First-principles data

Compound; Space group; Case; observed; Method; Remark; Calculated VBM–CBM gap [eV]
MgGeN2; P3m1; -; MgGeN2 (Pna21): band gap 4.28 eV (film, optical transmittance); DFT-r2SCAN; -; 0.6
MnFePt6; P4/mmm; +1.5% biaxial strain in the (100) plane; -; DFT-PBEsol; -; 0.0
ordered K3Ta0.5Nb0.5O8; C2; under biaxial strain of -3% in the (001) plane; -; HSE06@PBE; -; 5.2
Te2 Zr1; -; 2D sheet; -; HSEsol; -; 0.0
K1 Ni1 O2; I-42d; -; -; DFT (LDA); doubtful: the gap is so narrow that the bands may be crossed or inverted; 0.1
α-Si3N4; -; -; optical gap 5.6 eV (powder, diffuse reflectance edge); HSE06@PBE; -; 6.1
Au1 Cu1 Pd2 Sn2; P-3m1; external pressure of 2.5 GPa; -; optB88-vdW; -; 0.0
O2 Si1; P42/mnm; with the lattice vectors of GeO2; unstrained O2 Si1 (phase not stated): band gap 9.0 eV (indirect); DFT-PBE; -; 2.3